Task: estimate the r2SCAN+D3(BJ) result for a neutral Br vacancy in Cu2TeBr6 (R-3) (36-atom cell).
Answer: mean radial shift ⟨Δr⟩ of the defect's first neighbours (negative if inward) 1.396 Å and maximum displacement of a host atom from its unrelaxed position 1.673 Å

Q: What does PBEsol give for Ga12FeMn (Amm2)?
A: The DOS within ~0.4 eV of E_F is 0.379 states/eV per atom.

Q: What does r2SCAN+SOC give for a neutral V-on-Pd antisite in VPt4Pd2 (C2/m) (28-atom cell, from the pure elements) (remark: doubtful: it includes the strain energy of another functional's geometry)?
A: The ΔE_f is -0.96 eV.

Task: estimate the PBEsol result for TlK2Br3(0 1 0) surface (Immm) (t_film = 9.8 Å).
Answer: ionization potential (IP) 5.49 eV

Q: What does HSE06 give for a neutral Sc interstitial in BaSc2Se4O12 (P-1) (38-atom cell)?
A: The calculated energy gap between occupied and unoccupied states is 1.331 eV, the total spin magnetic moment of the cell is 1 Bohr magnetons and the maximum local spin moment is 0.180 Bohr magnetons.

Task: estimate the r2SCAN+D4 result for B replacing Si in orthorhombic barium orthosilicate (Pnma) (substitution level 1/4).
Answer: total spin magnetic moment of the cell 1 Bohr magnetons and maximum local spin moment 0.508 Bohr magnetons

Q: What does GFN1-xTB (tight binding) give for Pb replacing Si (site 1 of 2) in 4H-silicon carbide (substitution level 1/36)?
A: The calculated widest band gap in the vicinity of the Fermi level is 2.375 eV and the calculated energy gap between occupied and unoccupied states is 2.375 eV.
Experiment gives undoped SiC (4H, P63mc) a band gap of 3.3 eV (indirect).

Q: What does PBEsol give for Ge replacing As in Zn2Si2P3As (C2) (substitution level 1/4) (remark: doubtful)?
A: The energy of substitution is 1.29 eV.

Q: What does MACE-MPA-0 (machine-learned potential) give for GaRu3NiY4 (Cm)?
A: The G_Hill is 36.61 GPa, the Young's modulus (Voigt–Reuss–Hill average) is 97.48 GPa, the maximum phonon frequency at Γ (simulation cell) is 201.5 cm^-1, the mixing enthalpy with respect to C2/m Y4Ni4Ga and C2/m Y4Ru4Ga is -24.70 meV per atom, the Voigt-Reuss-Hill Poisson ratio ν_VRH is 0.331 and the polycrystalline P-wave velocity is 4.560 km s⁻¹.

Q: What does r2SCAN+rVV10 give for FePt2Au (R-3m)?
A: The calculated bandgap is 0.00 eV.

Task: estimate the revTPSS result for a neutral S vacancy (site 4 of 7) in Hf3ZrS7Se (P3m1) (36-atom cell, from the pure elements) (remark: doubtful: it includes the strain energy of another functional's geometry).
Answer: ΔE_f 3.85 eV

Q: What does PET-OMat-S (machine-learned potential) give for RhFeTi4(1 0 1) surface (P4/mmm) (t_film = 5.7 Å)?
A: The surface energy per unit area is 2.03 J/m^2.

Task: estimate the r2SCAN result for Au replacing Ni in Ni2ZrSi2 (I4/mmm) (substitution level 1/10).
Answer: lattice parameter along the a axis 3.775 Å, cell length c 9.755 Å, doped-site bond distance d_avg, averaged over the 4 nearest neighbours 2.412 Å and lattice volume change on a per-atom basis 2.529 %

Task: estimate the PBEsol result for Sn4Y3La (Cm).
Answer: DOS within ~0.4 eV of E_F 0.624 states/eV per atom, G_Hill 34.86 GPa, Young's modulus (Voigt–Reuss–Hill average) 89.49 GPa, maximum phonon frequency at Γ (simulation cell) 176.4 cm^-1, mixing enthalpy with respect to Cmcm LaSn and Cmcm YSn 17.86 meV per atom and Voigt-Reuss-Hill Poisson ratio ν_VRH 0.283

Q: What does optB86b-vdW give for AlIn2As2Sb(0 1 0) surface (Cm) (t_film = 10.8 Å)?
A: The calculated E_g^dir is 0.856 eV.

Task: estimate the HSE06 result for SnAuCa4N2(0 1 0) surface (Amm2) (t_film = 5.2 Å).
Answer: DOS within ~0.2 eV of E_F 0.205 states/eV per atom

Q: What does HSE06 give for Co substituting for Ag (site 1 of 2) in BeAg2SiSe4 (I-4) (1 in 10)?
A: The calculated energy gap between occupied and unoccupied states is 1.302 eV, the total spin magnetic moment of the cell is 2 Bohr magnetons and the maximum local spin moment is 1.897 Bohr magnetons.

Q: What does PET-OMAD-S (machine-learned potential) give for a neutral Cd vacancy in MgCdZn4S6 (R3m) (48-atom cell, from the pure elements)?
A: The ΔE_f is 3.15 eV.

Task: estimate the PBEsol result for neutral O in an interstitial position in Al3CoTa2 (P6_3/mmc) (36-site supercell, all Δμ = 0 relative to the elemental phases).
Answer: ΔE_f -1.64 eV

Task: estimate the r2SCAN result for InZnScY(1 1 0) surface (F-43m) (t_film = 10.0 Å).
Answer: DOS within ~0.2 eV of E_F 0.856 states/eV per atom

Task: estimate the PET-OMAD-S+D3(BJ) (machine-learned potential) result for a sheet of HfSn2S6 (P-31m) (1 layer).
Answer: E_form -0.80 eV per atom

Task: estimate the PBEsol result for AlIn2NAs2 (P3m1).
Answer: DOS within ~0.2 eV of E_F 0.122 states/eV per atom, G_Hill 29.63 GPa, Young's modulus (Voigt–Reuss–Hill average) 78.46 GPa, C11 115.1 GPa, C12 53.65 GPa and C13 47.28 GPa

Q: What does PET-OMat-S+D3(BJ) (machine-learned potential) give for Ga4InPAs4 (R3m)?
A: The frequency of the lowest Γ-point optical mode (negative values denote imaginary frequencies) is 33.51 cm^-1.

Task: estimate the r2SCAN result for the (010) surface of LiSbS (P21/m) (19.6 Å film).
Answer: mean nearest-neighbour distance 2.433 Å, film thickness measured between the outermost atomic centers 17.66 Å and shortest interatomic contact 2.389 Å

Q: What does PBEsol give for a neutral O vacancy (next to 2 Pt and 1 Sn) in a sheet of PtSnO4 (periodic cell with 36 atoms) (remark: doubtful)?
A: The ionization potential (IP) is 7.13 eV.

Q: What does MACE-MPA-0+D3(BJ) (machine-learned potential) give for Cd3O2S (Cc)?
A: The volume is 18.9 Å³ per atom.

Task: estimate the r2SCAN+D3(BJ) result for As replacing Cu in L12 Cu3Pd (8.33% As doping).
Answer: DOS within ~0.4 eV of E_F 0.256 states/eV per atom

Q: What does r2SCAN give for GaInO3 II?
A: The lattice parameter along the a axis is 3.329 Å and the cell length c is 12.07 Å.
In experiments on it, a = 3.31, c = 12.039 Å (database record of J. Inorg. Nucl. Chem. 30).

Q: What does PET-OMat-S (machine-learned potential) give for PtRb4As2 (R-3m)?
A: The bulk modulus B is 14 GPa.

Task: estimate the PBEsol result for a neutral Ga vacancy (site 2 of 8) in Ga8P5As3 (P3m1) (periodic cell with 48 atoms).
Answer: calculated energy gap between occupied and unoccupied states 0.000 eV

Q: What does r2SCAN give for a neutral Mg vacancy in Cu5Mg (P6/mmm) (periodic cell with 36 atoms)?
A: The DOS within ~0.4 eV of E_F is 0.315 states/eV per atom.

Task: estimate the MACE-MPA-0 (machine-learned potential) result for Ga6Co5(0 0 1) surface (Immm) (t_film = 12.0 Å).
Answer: surface energy per unit area 1.46 J/m^2